Computed values

At the HSEsol level, NaCl-type SnSe shows a calculated bandgap energy of 0.00 eV. In experiments on SnSe (orthorhombic layered, Pnma), the band gap is 0.98 eV (80 K, optical absorption). According to DFT-r2SCAN, Ca5Mg12Al12 (I-43m) has a bulk elastic modulus of 50 GPa. According to DFT-r2SCAN, the (110) surface plane of Pd$_{4}$H$_{3}$ (Cmmm, no. 65) has a surface energy of 0.73 J/m2. At the r2SCAN, of the electrons alone, at long wavelengths level, InRhO$_{3}$ (R-3, no. 148) shows an optical birefringence of 0.082 and a real part of the refractive index of 2.646. According to DFT-r2SCAN, V$_{2}$N (P4$_{2}$/mnm, no. 136) has an average volume per atom of 10.6 Å^3/atom. According to DFT-r2SCAN, SrLa$_{2}$Mn$_{3}$Sn$_{3}$ (P4/nmm, no. 129) has an average volume per atom of 27.0 Å^3/atom. According to DFT-HSE06, HoBO3 (R-3c, No. 167) (remark: 4f levels left out) has a calculated bandgap energy of 7.00 eV. At the r2SCAN+rVV10 level, MgNb$_{2}$O$_{4}$ (Pnnm, no. 58) shows a mass per unit volume of 5.88 g cm⁻³, an energy above the convex hull of competing phases of -17 meV/atom and an E$_{coh}$ of 6.62 eV/atom. At the DFT-r2SCAN level, Fe$_{5}$AlSi$_{4}$ (P4/mmm, no. 123) shows a mass per unit volume of 6.71 g cm⁻³, an energy above the convex hull of competing phases of 18 meV/atom, an E$_{coh}$ of 4.84 eV/atom and a Fermi-level density of states of 0.19 per eV per atom. According to Boltzmann equation in the hybrid HSE06, spinel Ni$_{2}$GeO$_{4}$ (temperature: 300) has an average phonon linewidth-to-frequency ratio at 300 K from the Boltzmann transport equation with HSE06 of 1.07 % and a wave-like tunneling fraction of κ$_{L}$ at 300 K from the Boltzmann transport equation with HSE06 of 1.66 %. According to Boltzmann equation in r2SCAN, NaAg$_{2}$Be$_{4}$Al$_{3}$O$_{10}$ (R-3m, no. 166) (temperature: 300) has a direction-averaged lattice contribution to the thermal conductivity at 300 K from Boltzmann transport theory at the r2SCAN level of 39.37 W/(m·K), a lowest directional κ$_{L}$ at 300 K (r2SCAN) of 13.15 W/(m·K), a κ$_{L}$,max/κ$_{L}$,min (r2SCAN, 300 K) of 4, an average frequency-normalised phonon broadening at 300 K at the r2SCAN level of 0.7 % and a relative coherence contribution to the lattice thermal conductivity at 300 K (BTE, r2SCAN) of 1.02 %. At the DFT-r2SCAN level, TiNi2In2 (P-3m1) shows a mass per unit volume of 7.96 g cm⁻³, an energy above the convex hull of competing phases of 46 meV/atom, an E$_{coh}$ of 4.03 eV/atom and a Fermi-level density of states of 0.29 per eV per atom. At the PBEsol+DMFT at 600 K with no U on the anions level, MgFe$_{2}$PdO$_{6}$ (Pna2$_{1}$, no. 33) shows an E(α = 5 μm⁻¹) in DMFT (insulator) of 1.2 eV, a DMFT absorption coefficient at 633 nm of 15.3 per μm, a R(633 nm) from DMFT of 22 %, a paramagnetic-phase gap from DMFT optics of 0.9 eV and a DMFT-calculated solar absorptivity at a film thickness of 200 nm of 78 %. At the DFT-PBEsol level, Al$_{3}$Si$_{2}$ (Pmma, no. 51) shows an average volume per atom of 17.9 Å^3/atom. At the Boltzmann equation in r2SCAN+U level, PtTiO$_{4}$ (Cmmm, no. 65) (temperature: 300) shows an average lattice thermal conductivity at 300 K from the Boltzmann transport equation with r2SCAN+U of 29.35 W/(m·K), a lattice thermal conductivity along the least conductive direction at 300 K (BTE, r2SCAN+U) of 19.48 W/(m·K), a lattice thermal conductivity anisotropy κ$_{max}$/κ$_{min}$ at 300 K (r2SCAN+U, BTE) of 2.50, a r2SCAN+U BTE mode-averaged phonon linewidth normalized by frequency at 300 K of 1.80 % and a proportion of κ$_{lat}$ due to intermode phonon tunnelling at 300 K (Boltzmann transport, r²SCAN+U) of 1.32 %. According to DFT-r2SCAN, the (001) surface of Fe2GeS4 (Pnma) has a surface energy of 0.54 J/m2.